DFT results

According to r²SCAN+rVV10, tetragonal TlAuBr4 (space group I4/mcm) has a mean atomic volume of 32.7 A^3/atom.
At the DFT (r2SCAN) level, trigonal Al2TeO6 (space group P-31m) shows a mean atomic volume of 9.3 A^3/atom.
At the r²SCAN+rVV10 level, triclinic Ag2InRhF8 (space group P-1) shows a mean atomic volume of 14.1 A^3/atom.
At the r²SCAN+rVV10 level, hexagonal InSn5Ta2S4 (space group P-6m2) shows a mean atomic volume of 22.8 A^3/atom.
At the DFT (r2SCAN) level, Na2(NO2)(NO3) (space group P1) shows a mean atomic volume of 13.2 A^3/atom.
At the r²SCAN+rVV10 level, tetragonal TlThI (space group P4/nmm) shows a mean atomic volume of 30.7 A^3/atom.
According to r²SCAN+rVV10, monoclinic TaSbO4 (space group Cc) has a mean atomic volume of 13.5 A^3/atom. In the lab, TaSbO4 (Pnna) shows a volume of 13.37 Å³/atom (diffraction).
At the DFT (r2SCAN) level, CaZrF6 (space group P-1) shows a mean atomic volume of 12.5 A^3/atom.